DFT results

Q: What does HSE06@PBE give for tetragonal aluminum tantalum oxide (AlTaO4) (I4_1md, tetragonal) (biaxially strained by +3% in the (001) plane)?
A: The computed VBM–CBM gap is 4.75 eV.

Q: What does DFT-LDA give for orthorhombic MgZnSi4O10 (Amm2, orthorhombic) (at the lattice parameters of MgZnGe4O10)?
A: The computed VBM–CBM gap is 2.85 eV.

Task: estimate the r²SCAN result for Ti (Fm-3m) (at 2 GPa).
Answer: mean density of states in a window of roughly ±0.2 eV centred on E_F 1.526 states/eV per atom, average v_F 3.597 10⁵ m/s and enthalpy difference with respect to the P6/mmm structure 91.73 meV atom⁻¹

Task: estimate the GGA-PBEsol result for hexagonal intermetallic MoPt (P-6m2, hexagonal).
Answer: atomic volume 15.0 Å^3/atom

Task: estimate the rigid-ion Morse (force field) result for MgZnGe2O6 (R3) (+1% biaxial strain in the (0001) plane).
Answer: energy relative to the unstrained structure 2.879 meV atom⁻¹ and average of the two in-plane principal stresses (tension taken as positive) 4.640 GPa

Task: estimate the MACE-MPA-0+D3(BJ) (machine-learned potential) result for hexagonal potassium lithium selenide (KLiSe2) (P6_3/mmc, hexagonal).
Answer: atomic volume 25.2 Å^3/atom

Task: estimate the DFT-LDA result for monoclinic GaAl2B2N5 (Cm, monoclinic) (+2% strain along the [001] axis, no transverse cell relaxation) (remark: doubtful).
Answer: harmonic average of the effective mass of holes over crystal directions 0.803 m₀

Q: What does GGA-PBE give for hexagonal MnCoSSe (P-6m2, hexagonal) (remark: doubtful)?
A: The atomic volume is 15.4 Å^3/atom.

Task: estimate the MACE-MPA-0 (machine-learned potential) result for Pb2ZnSe3 (I4/mmm).
Answer: atomic volume 28.5 Å^3/atom

Q: What does r²SCAN give for monoclinic indium aluminum nitride (In3AlN4) (Cm, monoclinic) (biaxially strained by +1.5% in the (001) plane)?
A: The lattice parameter a is 12.79 Å, the unit-cell parameter b is 3.475 Å, the cell length c is 5.917 Å, the ρ is 6.149 g/cm3, the mean nearest-neighbour distance is 2.032 Å and the shortest N–neighbor distance in the first coordination shell is 1.921 Å.

Q: What does PBE+rVV10L give for trigonal indium gallium selenide (InGa3Se4) (P3m1, trigonal) (-0.75% axial strain in the [11-20] direction)?
A: The computed minimum direct band gap is 0.555 eV.

Q: What does PET-OMAD-S (machine-learned potential) give for tetragonal ScBiO2Te (I4mm, tetragonal)?
A: The frequency of the lowest Γ-point optical mode (negative values denote imaginary frequencies) is 78.15 cm⁻¹.

Q: What does GGA-PBEsol give for rhombohedral magnesium mercury selenide (MgHgSe2) (R3m, rhombohedral) (4.5 GPa)?
A: The atomic volume is 25.5 Å^3/atom.

Task: estimate the GGA-PBE result for hexagonal chromium nickel arsenide (CrNiAs) (P-62m, hexagonal) (ε_biax = -3.6% in the (0001) plane, all other strains zero).
Answer: magnetic moment per atom 0.92 μB/atom
As measured, CrNiAs (P-62m) has a net moment of 0.37 μB/atom (at 4.2 K, from magnetisation, by an Arrott plot, on a polycrystal).

Q: What does DFT-LDA give for ZrGeSi2S8 (I-4)?
A: The computed VBM–CBM gap is 0.00 eV.

Q: What does r2SCAN+D3(BJ) give for trigonal Ge4Si5C3 (P3m1, trigonal) (2 GPa)?
A: The computed VBM–CBM gap is 0.00 eV.